Computed values

Q: What does SCAN give for Ta3AuZn2 (space group P4/mmm, No. 123)?
A: The calculated band gap is 0.00 eV.

Q: What does ωB97X give for Cu2GaAlTe4 (space group I-4)?
A: The calculated band gap is 5.66 eV.
Measurements on Cu2GaAlTe4 (alloy, I-42d) find a band gap of 1.42 eV (nanostructure).

Task: estimate the optB86b-vdW result for MoW3N8 (space group P-6m2).
Answer: calculated band gap 1.09 eV

Task: estimate the r²SCAN result for strontium zinc oxide (space group P3121, No. 152) (at the lattice parameters of BaZnO2).
Answer: calculated band gap 2.39 eV
In the lab, SrZnO2 (Pnma) shows a band gap of 3.95 eV (nanostructure, optical absorption edge).

Task: estimate the HSE06+D3(BJ) result for Br4I3Cl (space group Imm2, No. 44) (remark: doubtful: it relaxed to a cell whose proportions differ from the given one's by over 8%).
Answer: calculated band gap 2.08 eV

Task: estimate the HSE result for K2NiF4-type C2S (space group I4/mmm, No. 139) (+2% biaxial strain parallel to (100), zero out-of-plane strain).
Answer: calculated band gap 6.11 eV

Task: estimate the r²SCAN result for Ba3OSe2 (space group P-3m1, No. 164).
Answer: calculated band gap 2.21 eV

Task: estimate the r²SCAN result for TaRuCu2 (space group I4/mmm, No. 139).
Answer: calculated band gap 0.00 eV

Q: What does HSE give for CdEr3N (space group Pm-3m, No. 221)?
A: The calculated band gap is 0.00 eV.

Q: What does PBE0 give for AuAgF6 (space group R-3, No. 148)?
A: The calculated band gap is 2.11 eV.

Task: estimate the HSE12s result for Ti4MoAl3 (space group P4/mmm, No. 123).
Answer: calculated band gap 0.00 eV

Task: estimate the optB86b-vdW result for At2Br (space group C2, No. 5).
Answer: calculated band gap 0.73 eV

Q: What does AM05 give for Al2BP3 (space group P3m1)?
A: The calculated band gap is 0.89 eV.

Task: estimate the PBEsol+D3(BJ) result for NaBaSF (space group P4/nmm, No. 129) (+2.4% [001] uniaxial strain).
Answer: calculated band gap 3.40 eV

Task: estimate the GLLB-SC result for rock-salt sodium bromide.
Answer: calculated band gap 7.89 eV
When NaBr (Fm-3m) is measured, the band gap is 7.5 eV (NaCl structure).

Q: What does vdW-DF-cx give for HfPtS2Se2 (space group Cm, No. 8) (remark: doubtful: the cells may differ in a second way, such as a distortion that only some of them made, so their differences needn't come from the stated change)?
A: The calculated band gap is 0.49 eV.